Crystal, Space group, System, expt., Method, Remark, Result
TiMoSeTe3, "C2/m, No. 12", -, -, DFT (LDA), -, "near-Fermi-level density of states (DOS, window half-width ≈ 0.4 eV) 0.698 states/eV per atom"
Pt2Ni5, "C2/m, No. 12", "(001) facet, d_slab = 11.3 Å", -, DFT-r2SCAN, -, net magnetic moment μ 0.69 μ_B/atom
Cs2KHSe2O8, "C2/m, No. 12", -, -, vdW-DF-cx, doubtful: the cell and its end members may not have kept one structure, ΔH_mix relative to Cs3HSe2O8 (C2/m) and K3HSe2O8 (C2/m) 3.885 meV atom⁻¹
Ba3Ti4O9, "R-3m, No. 166", "Cs-on-Ba substitution (12-fold site), substitution level 1/6", -, DFT-PBEsol, -, "near-Fermi-level density of states (DOS, window half-width ≈ 0.4 eV) 0.453 states/eV per atom; spin polarization ratio near the Fermi energy 15.45 %; M_tot per cell 4.304 μB; largest local magnetic moment (spin contribution) 0.469 μB"
C14 Laves phase ScTc2, -, "Mg-on-Sc substitution, substitution level 1/12", -, DFT (LDA), doubtful: it includes the strain energy of another functional's geometry, substitution energy 1.01 eV
Au6In, "P4/mmm, No. 123", "Ga-on-In substitution, substitution level 1/4", -, DFT-HSE06, -, substitution energy 0.21 eV
InSiS3, P-31m, "sheet, 2 layers", -, rev-vdW-DF2, -, ionization energy 6.46 eV
LaTa2SiGeC, "P4mm, No. 99", -, -, optB86b-vdW, -, "near-Fermi-level density of states (DOS, window half-width ≈ 0.4 eV) 0.541 states/eV per atom"
Na3GaI4, I4/mmm, "(100) surface, 6.4 Å film", -, DFT-HSE06, -, ionization energy 5.52 eV
Au4In5Sn3, "I-42m, No. 121", -, -, MACE-MPA-0 (machine-learned potential), -, ΔE_f -0.21 eV atom⁻¹
Pt5Cu7, "C2/m, No. 12", "(010) facet, d_slab = 12.1 Å", -, DFT-r2SCAN, -, specific surface energy 1.79 J/m2
CaMg2Zn9, "C2/m, No. 12", "neutral Mg monovacancy, calculated in a cell of 36 atoms", -, DFT (LDA), -, "near-Fermi-level density of states (DOS, window half-width ≈ 0.4 eV) 0.282 states/eV per atom"
Fe4Pt3Ni9, "Cmmm, No. 65", "neutral Pt monovacancy (site 1 of 2), 32-atom supercell, referenced to the pure elements", -, DFT-PBEsol, -, formation energy 2.26 eV
Fe2P, "Pnma, No. 62", "(001) facet, d_slab = 12.9 Å", "bulk Fe2P (P-62m): band gap 0 eV (metallic, no gap)", DFT-HSE06, -, theoretical bandgap energy 0.00 eV
AgHg2AlSe4, "I-42m, No. 121", "(100) facet, d_slab = 9.0 Å", -, DFT-r2SCAN, -, specific surface energy 0.31 J/m2
Ag2GaGeTe4, "I-4, No. 82", -, -, DFT-r2SCAN, -, "near-Fermi-level density of states (DOS, window half-width ≈ 0.4 eV) 0.313 states/eV per atom"
FeIrB, -, "film with its surfaces parallel to the (100) planes, about 8 Å thick, orientation given in the ordered crystal's axes, with manganese in place of the outermost iron", -, PBEsol+DMFT, -, maximum long-time d-shell magnetic moment in the paramagnetic phase 3.891 μB; instantaneous d-shell moment (maximum over sites) 3.993 μB
Pd2Ag5, "C2/m, No. 12", "Cu-on-Ag substitution (site 1 of 3), substitution level 1/20", -, DFT-r2SCAN, -, substitution energy 0.29 eV
Ag3Cu4, R3, "Au substituting for Cu (site 1 of 2), 1 in 16", -, SevenNet-l3i5 (machine-learned potential), -, substitution energy -0.21 eV
La3Y2Se6, "C2/m, No. 12", -, -, r²SCAN+D3(BJ), -, lattice parameter along the a axis 7.265 Å; b 4.195 Å; lattice constant c 20.50 Å
La2NiO4, Cmce, -, "ordered moment 1.7 μB (for Ni, roughly, by neutron diffraction)", PBEsol+U, -, largest local magnetic moment (spin contribution) 1.760 μB
Pb2O3, -, "film with its surfaces parallel to the (001) planes, ca. 9 Å thick, outermost lead exchanged for tin", -, HISS, -, theoretical bandgap energy 1.89 eV
Ta4Al2CN, "P-3m1, No. 164", "P-on-N substitution, substitution level 1/4", -, DFT-PBEsol, -, substitution energy 2.87 eV
stannite Cu2HgSnSe4, I-42m, "Nb substituting for Sn, 1 in 4", -, DFT-PBEsol, -, substitution energy 0.00 eV
TaCoCuAl, "P4mm, No. 99", "Ir-on-Co substitution, substitution level 1/8", -, DFT-PBEsol, -, "near-Fermi-level density of states (DOS, window half-width ≈ 0.4 eV) 0.628 states/eV per atom"
Hf4InTe8, R-3m, "neutral Te interstitial, 52-atom cell, from the pure elements", -, DFT-PBEsol, -, formation energy 1.09 eV
Mg4YPt5, "P4/mmm, No. 123", -, -, DFT (LDA), -, "near-Fermi-level density of states (DOS, window half-width ≈ 0.4 eV) 0.312 states/eV per atom"
ordered Ga0.5Al0.5As0.25Sb0.75, "Cm, No. 8", "(010) facet, d_slab = 4.3 Å", -, DFT-HSE06, -, theoretical minimum direct band gap 2.097 eV
SbGaS2Te, Cc, "(010) surface, 13.9 Å film", -, HISS, -, conduction band minimum below the vacuum level 4.01 eV
AgCuHgSnS4, I-4, "Bi substituting for Sn, 1 in 4", -, DFT-r2SCAN, -, lattice parameter along the a axis 5.761 Å; lattice constant c 11.22 Å; mean distance between the dopant and its 4 nearest neighbours 2.638 Å; relative change in volume per atom 1.512 %
Ti2TaNi2Al5, "P4/mbm, No. 127", "(100) facet, d_slab = 12.9 Å", -, DFT-HSE06, -, theoretical bandgap energy 0.00 eV
Ag3Al5, "P-4m2, No. 115", "Cd-on-Ag substitution (next to 4 Ag and 8 Al), substitution level 1/12", -, PET-OMat-S (machine-learned potential), -, substitution energy 0.46 eV